Volume: theory against experiment

K2U7O22 (Pbam). Experiment gives 15.79 Å³/atom (diffraction). Calculations give 16.03 Å³/atom with r2SCAN.

α-Ag3VO4. Measurements give 14.58 Å³/atom (100 K, diffraction) and 14.55 Å³/atom (153 K, diffraction). Calculations give 14.45 Å³/atom with r2SCAN, 14.34 Å³/atom with revPBE+D3, 15.41 Å³/atom with HSE06, 14.3 Å³/atom with SCAN, 15.35 Å³/atom with PBE, 14.38 Å³/atom with optB86b-vdW, 15.33 Å³/atom with PBE0 and 13.28 Å³/atom with LDA.

RbGe3NbO9 (P-6c2). Experiment gives 15.52 Å³/atom (diffraction). Calculations give 15.59 Å³/atom with r2SCAN+rVV10, 15.81 Å³/atom with r2SCAN and 15.91 Å³/atom with HSE06.

Sr4OCl6 (P63mc). Measurements give 25.33 Å³/atom (293 K, diffraction). Calculations give 25.11 Å³/atom with r2SCAN+rVV10 and 25.63 Å³/atom with r2SCAN.

Sr2AuN (Cmcm). Measurements give 23.61 Å³/atom (diffraction). Calculations give 24 Å³/atom with PBE, 23.49 Å³/atom with r2SCAN, 23.52 Å³/atom with PET-MAD-S 1.6 (machine-learned potential), 22.8 Å³/atom with PBEsol, 23.23 Å³/atom with rev-vdW-DF2 and 21.9 Å³/atom with LDA.

BaAgBi (P63/mmc). Measurements give 32.39 Å³/atom (diffraction) and 32.17 Å³/atom (293 K, diffraction). Calculations give 34.15 Å³/atom with PBE, 33.62 Å³/atom with HSE06, 33.36 Å³/atom with PET-MAD-S 1.6 (machine-learned potential), 32.43 Å³/atom with SevenNet-l3i5+D3(BJ) (machine-learned potential), 33.51 Å³/atom with r2SCAN, 31.92 Å³/atom with PBEsol, 30.88 Å³/atom with LDA and 34.36 Å³/atom with PET-OMat-S (machine-learned potential).

NpPd3 (Pm-3m). Measurements give 17.17 Å³/atom (diffraction). Calculations give 17.56 Å³/atom with r2SCAN, 16.93 Å³/atom with PBEsol, 17.89 Å³/atom with PBE and 17.68 Å³/atom with MACE-MPA-0 (machine-learned potential).

Li7Sn2 (Cmmm). Measurements give 17.84 Å³/atom (diffraction). Calculations give 17.9 Å³/atom with rev-vdW-DF2, 17.18 Å³/atom with PBEsol, 17.67 Å³/atom with PET-MAD-S 1.6 (machine-learned potential), 17.71 Å³/atom with r2SCAN, 17.75 Å³/atom with PBE, 17.68 Å³/atom with r2SCAN+rVV10, 17.64 Å³/atom with AM05 and 17.7 Å³/atom with r2SCAN+SOC.

ThGa2 (I41/amd). Measurements give 21.95 Å³/atom (diffraction) and 22.10 Å³/atom (diffraction). Calculations give 22.37 Å³/atom with MACE-MPA-0 (machine-learned potential), 22.17 Å³/atom with r2SCAN, 21.56 Å³/atom with PBEsol, 21.52 Å³/atom with AM05, 22.42 Å³/atom with PBE and 21.93 Å³/atom with r2SCAN+rVV10.

TaTe2Cl6 (P-1). In the lab it is 28.74 Å³/atom (diffraction). Calculations give 28.25 Å³/atom with r2SCAN+rVV10.

Ag2(ClO4)(SCN) (C2/c). Experiment gives 15.66 Å³/atom (293 K, diffraction). Calculations give 16.45 Å³/atom with HSE06.

NASICON-type Nb2(PO4)3. Experiment gives 14.21 Å³/atom (diffraction). Calculations give 14.19 Å³/atom with r2SCAN+rVV10.